GGA-PBE run on Ta2V3CN4 (#156) finished: lattice constant a = 2.865 Å, lattice constant c = 13.74 Å, density = 9.910 g/cm³, mean distance to the nearest neighbour = 2.120 Å
GGA-PBEsol run on CdHgZnSe3 (#44), [100] axis strained uniaxially by -0.75% finished: volume = 26.3 Å³ per atom
GGA-PBEsol run on Li2IrCd (#216) finished: mean distance to the nearest neighbour = 2.696 Å, lattice constant a = 6.227 Å, mean distance from the Cd site to its 8 nearest neighbours = 2.696 Å
rVV10 run on GaB3N2P2 (Pmm2) finished: hole mass (harmonic mean over directions) = 0.417 m_e
GGA-PBEsol run on GdScFe4 (#216) (remark: not the ground state) finished: formation energy = -0.13 eV per atom
GGA-PBEsol run on Ti2RuFe (#123) (remark: doubtful) finished: density of states within about 0.2 eV of the Fermi level = 0.329 states/eV per atom
GGA-PBEsol run on zinc monoxide, -3% isotropic strain within the (0001) plane finished: strain normal to the (0001) plane = 2.976 %
HSE06@PBE run on Al4P3As (#121), -1% isotropic strain within the (001) plane finished: computed band gap = 2.01 eV
rev-vdW-DF2 run on CrAlCl6 (#146) finished: formation energy = -1.50 eV per atom
SevenNet-l3i5 (machine-learned potential) run on PtNiSi2 (#31), -1.6% isotropic strain within the (100) plane finished: energy relative to the unstrained cell = 3.005 meV/atom, mean in-plane stress, positive in tension = -2.162 GPa
GGA-PBE run on CdHgZn2S4 (#156), +2.4% isotropic strain within the (0001) plane finished: volume = 23.9 Å³ per atom
revPBE run on B1 indium monophosphide finished: density of states within about 0.2 eV of the Fermi level = 0.551 states/eV per atom, mean Fermi velocity = 6.945 10⁵ m/s
r²SCAN run on cubic perovskite yttrium monoaluminate (#221), at p = 20 GPa finished: volume = 9.2 Å³ per atom [experiment: YAlO3 (P63/mmc) at ambient pressure: volume = 12.34 Å³/atom (diffraction)]
PET-OMat-S (machine-learned potential) run on Fe3Au3O8 (#155) finished: bulk modulus = 141 GPa
SevenNet-0 (machine-learned potential) run on Ag4GeSe2S2 (#113) finished: lowest optical phonon at the zone centre (negative if imaginary) = -38.06 cm⁻¹
PBE0@PBE run on CdZnNb2S7 (#5), +0.75% isotropic strain within the (001) plane finished: computed smallest direct gap = 2.298 eV
r²SCAN run on AgFeTi2F11 (C2/m) finished: net magnetic moment = 0.27 μB per atom
r²SCAN run on GaScO3 (#156) finished: hole mass (harmonic mean over directions) = 1.057 m_e
GGA-PBE run on Cu3Au-type Ni3Pt finished: density of states within about 0.2 eV of the Fermi level = 1.635 states/eV per atom, mean Fermi velocity = 2.508 10⁵ m/s, spin polarisation near the Fermi level = -67.39 %, shear modulus (Hill average) = 90.83 GPa, Young's modulus (Hill average) = 237.3 GPa, elastic constant C11 = 282.3 GPa
HSE06@PBE run on MgZnO2 (#156), +3% isotropic strain within the (0001) plane finished: computed smallest direct gap = 3.542 eV [experiment: MgZnO2 (alloy, P63mc): band gap = 4.5 eV (film)]
PBE+U run on glaserite-type Rb3YV2O8 finished: net magnetic moment = 0.00 μB per atom
r²SCAN run on ScInN2 (#123) finished: volume = 12.1 Å³ per atom
GGA-PBE run on SnBiSbTe4, 2D sheet finished: electron affinity = 4.35 eV
Vashishta (force field) run on alpha-quartz silicon(IV) oxide, -1.2% isotropic strain within the (0001) plane finished: volume = 12.4 Å³ per atom [experiment: unstrained SiO2 (P3221): volume = 12.54 Å³/atom (diffraction)]